First-principles data

LDA predicts that a ZrCr2S4(001) slab (space group C2/m) (5.4 Å slab) has a density of states N(E) averaged over approximately EF ± 0.2 eV of 0.656 states/eV per atom, a spin polarisation near the Fermi level of 20.62 % and a largest single-site spin moment (m_max) of 1.639 Bohr magnetons.

SevenNet-0 (machine-learned potential) gives Bi2NbCaO8 (space group Cmmm) a min. optical phonon freq. at Γ (imag. as negative) of -115.8 cm⁻¹.

PBEsol+DMFT predicts that CrAlB (space group P2/m) has a largest paramagnetic-state d-shell local moment at long times of 0.241 Bohr magnetons, a largest unscreened (instantaneous) d-shell local moment of 1.871 Bohr magnetons and a mass enhancement factor of 1.235.

rev-vdW-DF2 predicts that an atomically thin sheet of ordered Hf0.5Zr0.5STe (space group P2/m) (2-layer) has an electron work function of 5.23 eV.

r²SCAN gives Zr3Hf3CN5 (space group Pmm2) a density of states N(E) averaged over approximately EF ± 0.4 eV of 0.263 states/eV per atom.

HSE06 gives a TiAs2-type hafnium diantimonide(010) slab (3.7 Å slab) (remark: doubtful: it includes the strain energy of another functional's geometry) a surface energy per unit area of 0.83 J m-2.

PBEsol gives platinum on the palladium site (PtPd) in Ni6PdW (space group P4/mmm) (1/4 substitution) a density of states N(E) averaged over approximately EF ± 0.4 eV of 1.071 states/eV per atom.

rMS-RPBEl predicts that a Fe8Si(110) slab (space group I4/mmm) (10.3 Å slab) has a density of states N(E) averaged over approximately EF ± 0.2 eV of 0.875 states/eV per atom, a spin polarisation near the Fermi level of -35.91 % and a largest single-site spin moment (m_max) of 2.749 Bohr magnetons.

PBEsol+DMFT predicts that Ga3NiSr (space group I4mm) has a largest paramagnetic-state d-shell local moment at long times of 0.051 Bohr magnetons and a largest unscreened (instantaneous) d-shell local moment of 0.966 Bohr magnetons.

Experiment gives ZrS2 (P-3m1) an ionisation energy of 6.9 eV (single crystal, (001) face, photoemission threshold). HSE06 predicts that a (001)-oriented surface of ZrS2 (zirconium disulfide) (space group Fd-3m) (10.3 Å slab) has a valence band maximum below the vacuum level of 6.50 eV.

SevenNet-l3i5 (machine-learned potential) gives a neutral vacancy on the scandium sublattice (VSc) (site 1 of 2) in Sc2S (space group P6_3mc) (24-atom cell, Sc-rich growth conditions) a defect formation energy of 2.07 eV.

PBEsol predicts that a thin (110)-oriented layer of ScRbO2 (roughly 10 angstroms thick, using the ordered phase's crystallographic axes, outermost rubidium atoms replaced by potassium) has a ⟨dNN⟩ of 2.117 Å, a thickness d from the bottommost to the topmost atom of 8.889 Å and a minimum distance d_min from a substitution site to any atom in the rest of the slab of 2.590 Å.

optB88-vdW predicts that a neutral vacancy on the calcium sublattice (VCa) in La3CaTe4 (space group Cmmm) (supercell of 32 atoms) has a density of states N(E) averaged over approximately EF ± 0.4 eV of 0.494 states/eV per atom.

HSE06 gives Pd substituting for Si in In2Si2O7 (space group Fd-3m) (1 in 8) a calculated widest gap in the density of states around EF of 3.768 eV and a calculated highest occupied to lowest unoccupied eigenvalue gap of 3.768 eV.

LDA predicts that ordered K2Na0.5Li0.5P (space group C2/m) (remark: doubtful: it includes the strain energy of another functional's geometry) has a formation enthalpy of -0.41 eV/atom.

r²SCAN gives a ZnPdY(10-10) slab (space group P-62m) (6.2 Å slab) a calculated bandgap energy of 0.00 eV.

HSE06 gives Pb substituting for Ti (3-fold site) in TiO (space group P-62m) (1 in 18) a density of states N(E) averaged over approximately EF ± 0.4 eV of 0.131 states/eV per atom.

HSE06 predicts that a neutral vacancy on the indium sublattice (VIn) in InCu2IrSc4 (space group R-3m) (supercell of 32 atoms) has a density of states N(E) averaged over approximately EF ± 0.4 eV of 0.480 states/eV per atom.

PBEsol gives a neutral vacancy on the indium sublattice (VIn) (12-fold site) in In5AgY3 (space group P31m) (27-atom simulation cell, with respect to the elemental phases) a defect formation energy of 1.33 eV.

r²SCAN+D3(BJ) gives the (110) surface of Mg4La2PtAg (space group Amm2) (3.9 Å film) a surface energy per unit area of 1.03 J m-2.

PET-OMAD-S (machine-learned potential) gives Al2AuPtCa (space group P4/nmm) a C44 of 25.22 GPa, a Hill-averaged Poisson ratio of 0.401, a longitudinal acoustic velocity (polycrystalline average) of 3.826 km s⁻¹, a polycrystalline shear wave velocity of 1.558 km s⁻¹ and a θD from the mean sound velocity of 196.3 K.

r²SCAN+SOC predicts that Zr2AgIn (space group I4/mmm) has a density of states N(E) averaged over approximately EF ± 0.4 eV of 0.908 states/eV per atom.

PBEsol gives cobalt on the nickel site (CoNi) in NiLi2O6I (space group R3) (1/4 substitution) a density of states N(E) averaged over approximately EF ± 0.4 eV of 0.298 states/eV per atom, a spin polarisation near the Fermi level of 50.03 %, a net μ_spin per cell of 3.001 Bohr magnetons and a largest single-site spin moment (m_max) of 0.766 Bohr magnetons.

r²SCAN predicts that a thin (010)-oriented layer of AlRu2Ce2 (~10 Å thick, outermost Ce replaced by La) has an electron work function of 2.41 eV.